DFT results

Q: What does rSCAN give for B2 AgSc (Pm3̄m)?
A: The density of electronic states g(E) within roughly 0.2 eV on either side of the Fermi level is 0.719 states/eV per atom and the mean Fermi speed is 5.167 10⁵ m/s.

Task: estimate the DFT (PBEsol) result for B2 AgCd (lattice parameters set to MgAg values).
Answer: single-crystal elastic constant C44 64.91 GPa and Poisson's ratio νH in the Hill approximation 0.402

Task: estimate the DFT (PBEsol) result for IrPtSi₂ (P4/mmm).
Answer: wavenumber of the lowest-lying optical phonon at the Brillouin zone centre (negative if imaginary) 31.82 cm^-1

Q: What does DFT (r2SCAN) give for 2H-silicon?
A: The average volume per atom is 20.1 Å3/atom.
Experimentally, Si (Fd-3m) has a volume of 20.02 Å³/atom (298 K, diffraction).

Q: What does DFT (r2SCAN) give for C₂TaV (P6̄m2) (lattice parameters set to TaNbC₂ values)?
A: The mean NN distance is 2.134 Å and the average nearest-neighbor distance at the 5-coordinate V site is 2.166 Å.

Task: estimate the SevenNet-0 (machine-learned potential) result for fluorite-type lanthanum dihydride ((001) plane strained biaxially by +1%).
Answer: average volume per atom 15.1 Å3/atom
As measured, unstrained LaH2 (Fm-3m) has a volume of 15.17 Å³/atom (diffraction).

Task: estimate the PET-MAD-S 1.6 (machine-learned potential) result for delta-AuSn (P6₃/mmc).
Answer: average volume per atom 23.0 Å3/atom
When it is measured, the volume is 22.35 Å³/atom (diffraction).

Q: What does SevenNet-0 (machine-learned potential) give for C₃Nb₂Si₂ (I4/mmm)?
A: The average volume per atom is 11.6 Å3/atom.